Simulation summary

PBE+D3(BJ) run on S₄SnTi (space group P3̄m1, no. 164), +2.4% equibiaxial strain in (0001) (remark: without LO-TO splitting) finished: ω_max(Γ) = 355 1/cm
PET-MAD-S 1.6 (machine-learned potential) run on InF3 (space group R-3c), at 15 GPa (remark: without LO-TO splitting) finished: ω_max(Γ) = 631 1/cm
CHGNet 0.3.0 (machine-learned potential) run on BaCaFeNbO₆ (space group F4̄3m, no. 216) (remark: not the ground state; without LO-TO splitting) finished: ω_max(Γ) = 807 1/cm
PBE run on O₆PbSr₂Ti (space group I4/m, no. 87) (remark: without LO-TO splitting) finished: ω_max(Γ) = 698 1/cm
PET-OMat-S (machine-learned potential) run on In2Ga2P3As (space group Cm), on the lattice of In2Ga2P3Sb (remark: without LO-TO splitting) finished: ω_max(Γ) = 309 1/cm
PET-MAD-S 1.6 (machine-learned potential) run on KNbO3 (space group Pm-3m) (remark: without LO-TO splitting) finished: ω_max(Γ) = 445 1/cm; vs experiment: highest zone-centre phonon 815 cm⁻¹ (cubic, 1180 K, LO3 mode, IR reflectance)
PBE+D3(BJ) run on shcherbinaite (vanadium pentoxide) (remark: without LO-TO splitting) finished: ω_max(Γ) = 1036 1/cm; vs experiment: highest zone-centre phonon 992 cm⁻¹ (Raman spectroscopy)
PBE run on ferruccite (sodium tetrafluoroborate) (space group Cmcm, no. 63), +1% equibiaxial strain in (001) (remark: without LO-TO splitting) finished: ω_max(Γ) = 1052 1/cm
PET-MAD-S 1.6 (machine-learned potential) run on Zr2N2O (space group I4/mmm), at 4.5 GPa (remark: without LO-TO splitting) finished: ω_max(Γ) = 773 1/cm
SevenNet-0 (machine-learned potential) run on GeMgO₄Zn₂ (space group P4̄2m, no. 111) (remark: without LO-TO splitting) finished: ω_max(Γ) = 473 1/cm
PET-OMat-S (machine-learned potential) run on Ga4Al2PAs5 (space group Cm) (remark: without LO-TO splitting) finished: ω_max(Γ) = 401 1/cm
GFN1-xTB (tight binding) run on SiC (space group Pnnm) (remark: without LO-TO splitting) finished: ω_max(Γ) = 852 1/cm; vs experiment: SiC (3C (zinc blende), F-43m): highest zone-centre phonon 797.5 cm⁻¹ (292 K, FTIR reflectance)
MACE-MPA-0 (machine-learned potential) run on O₄SiSn (space group Cmmm, no. 65) (remark: without LO-TO splitting) finished: ω_max(Γ) = 816 1/cm
PBEsol run on Ga2PAs (space group P3m1) (remark: without LO-TO splitting) finished: ω_max(Γ) = 350 1/cm
PBEsol run on PbSSeZn (space group P3m1, no. 156) (remark: without LO-TO splitting) finished: ω_max(Γ) = 286 1/cm
PET-MAD-S 1.6 (machine-learned potential) run on BaCdBiF (space group P4/nmm), +2% uniaxial strain along [001] (remark: without LO-TO splitting) finished: ω_max(Γ) = 214 1/cm
PET-OMat-S (machine-learned potential) run on AlInNSb (space group R3m, no. 160) (remark: without LO-TO splitting) finished: ω_max(Γ) = 660 1/cm
PBE run on GeTi (space group F4̄3m, no. 216) (remark: without LO-TO splitting) finished: ω_max(Γ) = 244 1/cm
PBE run on TiMoN2 (space group P63/mmc), -3% biaxial strain in the (0001) plane (remark: without LO-TO splitting) finished: ω_max(Γ) = 623 1/cm
PBEsol run on tantalum carbide (space group F4̄3m, no. 216), sheared by +4.5% between the [001] and [110] axes (remark: without LO-TO splitting) finished: ω_max(Γ) = 640 1/cm
GFN1-xTB (tight binding) run on GaIn₄N₆Y (space group Cm, no. 8) (remark: without LO-TO splitting) finished: ω_max(Γ) = 609 1/cm
PBEsol run on sodium bromide (space group F4̄3m, no. 216) (remark: without LO-TO splitting) finished: ω_max(Γ) = 160 1/cm; vs experiment: NaBr (Fm-3m): highest zone-centre phonon 135 cm⁻¹ (film, far-infrared transmission)
PBEsol run on MoNiSi (space group F4̄3m, no. 216) (remark: without LO-TO splitting) finished: ω_max(Γ) = 300 1/cm
PET-OMat-S (machine-learned potential) run on Cs₃GaP₂ (space group C2/c, no. 15) (remark: without LO-TO splitting) finished: ω_max(Γ) = 462 1/cm
PBEsol run on AsIn₄P₂Sb (space group P4̄m2, no. 115), +1.5% biaxial strain parallel to (001), zero out-of-plane strain (remark: without LO-TO splitting) finished: ω_max(Γ) = 290 1/cm
PBEsol run on WGe (space group P-6m2) (remark: without LO-TO splitting) finished: ω_max(Γ) = 285 1/cm
r2SCAN run on ScInN2 (space group P4/mmm) (remark: without LO-TO splitting) finished: ω_max(Γ) = 523 1/cm
PET-OMat-S (machine-learned potential) run on Ca₄NbS₈Sb (space group C2/m, no. 12) (remark: without LO-TO splitting) finished: ω_max(Γ) = 362 1/cm
GFN1-xTB (tight binding) run on IrO₈Ru₃ (space group C2/m, no. 12) (remark: without LO-TO splitting) finished: ω_max(Γ) = 557 1/cm
PET-MAD-S 1.6 (machine-learned potential) run on Hf₂Si₄TiZr (space group Pm, no. 6) (remark: without LO-TO splitting) finished: ω_max(Γ) = 418 1/cm
MACE-MPA-0+D3(BJ) (machine-learned potential) run on cadmium chloride, nanosheet (remark: without LO-TO splitting) finished: ω_max(Γ) = 212 1/cm
PBEsol run on CdMoO₆Si (space group P312, no. 149) (remark: without LO-TO splitting) finished: ω_max(Γ) = 782 1/cm